Computed values

* rhombohedral Y2O3 (yttria) [No. 167], (0001) plane strained biaxially by +0.75%: PET-OMAD-S (machine-learned potential) average volume per atom 14.4 A^3/atom [experimental value: unstrained Y2O3 (Ia-3): volume 14.87 Å³/atom (diffraction)]
* monoclinic LiFeS2O8 [No. 12], under 4 GPa pressure: PBE+U largest local magnetic moment (spin contribution) 4.252 μB [experimental value: LiFeS2O8 (P21/c) at ambient pressure: ordered moment 4.33 μB (for Fe, 1.85 K, neutron powder diffraction)]
* tetragonal ZrTi3NbN5 [No. 107]: LAK electronic density of states near the Fermi level (within about 0.2 eV) 0.371 states/eV per atom
* monoclinic Pb3Ge5 [No. 6]: r2SCAN meta-GGA mass density 7.197 g/cm3, average distance from each atom to its closest neighbor 2.606 Å, a 7.084 Å, b 4.057 Å, c-axis length 8.032 Å, lattice angle β of the conventional cell 100.2 degrees
* trigonal Li2ZrN2 (lithium zirconium nitride) [No. 164], +1.5% strain applied along the [11-20] axis: DFT (PBEsol) average transverse strain -0.293 %
* Cr2OTeBr2 [Pmm2]: rev-vdW-DF2 a 3.246 Å, b 5.618 Å, c-axis length 7.905 Å, mass density 4.693 g/cm3, average distance from each atom to its closest neighbor 2.319 Å
* monoclinic ordered BiSbS0.5Te2.5 [No. 12]: PBE+D3(BJ) calculated VBM–CBM gap 0.00 eV
* trigonal ordered Ge0.2Si0.8C [No. 156], (0001) plane strained biaxially by +0.5%: PBE+D3 directionally averaged hole effective mass (harmonic mean) 0.579 m0
* hexagonal SrInBi [No. 194]: DFT (PBEsol) (remark: without LO-TO splitting) maximum zone-center phonon frequency (no LO-TO splitting) 139 cm-1
* trigonal ordered GaTe0.25Se0.5S0.25 [No. 156], +0.5% strain applied along the [11-20] axis: PBE+D3(BJ) directionally averaged hole effective mass (harmonic mean) 0.262 m0, strain energy per atom 0.126 meV atom⁻¹, σ_uniaxial (tensile > 0) 0.401 GPa
* orthorhombic perovskite BTO, under 10 GPa pressure: rigid-ion Morse (force field) average volume per atom 12.1 A^3/atom [experimental value: BaTiO3 (Amm2) at ambient pressure: volume 12.85 Å³/atom (diffraction)]
* rhombohedral NaYbS2 [No. 166], -2% strain applied along the [0001] axis: r2SCAN meta-GGA average volume per atom 21.3 A^3/atom [experimental value: unstrained NaYbS2 (R-3m): volume 21.68 Å³/atom (293 K, diffraction)]
* tetragonal Nb2Se5 [No. 139], under 4 GPa pressure: AM05 average volume per atom 35.1 A^3/atom
* tetragonal PtAg3CuAl3 [No. 99]: PET-OMat-S (machine-learned potential) average volume per atom 15.8 A^3/atom
* AuRuV2O7 [C2]: PET-OMat-S (machine-learned potential) (remark: without LO-TO splitting) maximum zone-center phonon frequency (no LO-TO splitting) 853 cm-1
* trigonal ordered Sc0.5In0.5N [No. 164]: r2SCAN meta-GGA (remark: doubtful: it includes the strain energy of another functional's geometry) enthalpy of formation -1.07 eV atom⁻¹
* rhombohedral BiGaSeTe2 [No. 160]: PBE+D3(BJ) calculated VBM–CBM gap 0.00 eV
* Li2TaNbO6 [R3], +2.4% shear strain between [0001] and [1-100]: DFT (PBE) (remark: doubtful) electron effective mass 3.21 m0
* cubic Laves phase HfMo2, -0.5% strain applied along the [110] axis: SevenNet-0 (machine-learned potential) average volume per atom 18.2 A^3/atom [experimental value: unstrained HfMo2 (Fd-3m): volume 18.13 Å³/atom (diffraction)]
* CsCl-type MnHg: rSCAN magnetic moment 0.00 μB/atom
* hexagonal EuMn6Ga2Sn4 [No. 191]: PBE+U average volume per atom 17.5 A^3/atom
* tetragonal CoO (cobalt(II) oxide) [No. 131]: DFT-LDA electronic density of states near the Fermi level (within about 0.2 eV) 1.098 states/eV per atom, average electron speed at the Fermi level 1.671 10⁵ m/s, spin polarization near the Fermi level -56.39 %, largest local magnetic moment (spin contribution) 0.436 μB [experimental value: CoO (NaCl type): ordered moment 3.8 μB (for Co, low temperature, type 2 structure, moment 11.5 deg from [001], neutron diffraction)]
* monoclinic In2Al2NAs3 [No. 6], -2.4% strain applied along the [100] axis: WC average volume per atom 21.4 A^3/atom
* CdHgSeTe [P3m1], -1% biaxial strain in the (0001) plane: DFT (PBE) average volume per atom 33.1 A^3/atom